First-principles data

PBE+D3(BJ) run on alpha-tin monoxide, ultrathin sheet, thickness of 5 layers finished: theoretical electronic band gap = 0.2 eV; vs experimental value: SnO (P4/nmm): optical gap 4.2 eV (nanostructure, 1 layer, electron energy-loss onset)
GGA-PBEsol run on GeSc2Te4 in #119 (remark: doubtful: the gap is so narrow that the bands may be crossed or inverted) finished: theoretical electronic band gap = 0.0 eV
GGA-PBEsol run on aluminum nitride (AlN), (11-20) slab, 4.7-Å-thick slab finished: theoretical electronic band gap = 2.0 eV; vs experimental value: bulk AlN (adamantine, P63mc): band gap 6.2 eV (300 K)
GGA-PBEsol run on Cd3SSe2 in #8 finished: theoretical electronic band gap = 0.6 eV
vdW-DF-cx run on Cd2TeSe in #115 finished: theoretical electronic band gap = 0.5 eV
WC run on CoCuAl in I4mm, (110) surface, 10.0 Å film finished: theoretical electronic band gap = 0.0 eV
HSE06@PBE run on Ba3P4 (0 1 0) in #43, 13.8-Å-thick slab finished: theoretical electronic band gap = 1.0 eV
GGA-PBEsol run on Mo3W2Ta (0 1 0) in #35, 9.0-Å-thick slab finished: theoretical electronic band gap = 0.0 eV